Simulation summary

According to DFT (r2SCAN), tetragonal MnFeNi6 in #123 (remark: doubtful: it includes the strain energy of another functional's geometry) has a formation energy of -0.17 eV per atom.

According to DFT (PBEsol), tetragonal GeCO4 in #82 has a formation energy of -1.36 eV per atom.

At the rVV10 level, trigonal PdAu3Sn6 in #156 (remark: doubtful: it includes the strain energy of another functional's geometry) shows a formation energy of -0.17 eV per atom.

In experiments on MnCo2Si (Fm-3m), the formation enthalpy is -169.6 kJ/mol (powder, 298 K, high-temperature direct synthesis calorimetry). According to RPA@PBEsol, Heusler MnCo2Si in Fm-3m (remark: doubtful: it includes the strain energy of another functional's geometry) has a formation energy of -0.38 eV per atom.

Experimentally, UAs (Fm-3m) has a formation enthalpy of -234.3 kJ/mol (298 K). According to SevenNet-l3i5 (machine-learned potential), CsCl-type UAs has a formation energy of -0.59 eV per atom.

At the DFT (PBEsol) level, Pb2TeS in P4/mmm shows a formation energy of -0.37 eV per atom.

At the PET-OMAD-S (machine-learned potential) level, BiSbTe3 in C2/m shows a formation energy of -0.02 eV per atom.

At the hybrid DFT (HSE06) level, orthorhombic Pd6CoAl2 in #69 (remark: not the ground state) shows a formation energy of -0.79 eV per atom.

At the r2SCAN+rVV10 level, trigonal ordered Ti0.8Zr0.2Se2 in #164 (remark: doubtful: it includes the strain energy of another functional's geometry) shows a formation energy of -1.34 eV per atom.

At the DFT-LDA level, tetragonal K2SiBr6 in #87 shows a formation energy of -1.48 eV per atom.

According to PET-OMat-S (machine-learned potential), Ta8Nb2Pt in C2/m has a formation energy of -0.15 eV per atom.

At the DFT (r2SCAN) level, Nb2BiO6 in C2/m shows a formation energy of -2.40 eV per atom.